Simulation summary

Fe3CoPdNi [Amm2] | MACE-MPA-0 (machine-learned potential) | volume 12.3 Å³/atom
Sn3SSe5 [R3] | PET-OMAD-S+D3(BJ) (machine-learned potential) | volume 23.0 Å³/atom
BaSnZr2O6 [Pmm2] | DFT (PBEsol) | volume 14.6 Å³/atom
beta-Ga2O3 [C2/m], +2% uniaxial strain along [010] | GFN1-xTB (tight binding) | volume 11.3 Å³/atom; vs measured: unstrained Ga2O3 (C2/m): volume = 10.44 Å³/atom (273 K, diffraction)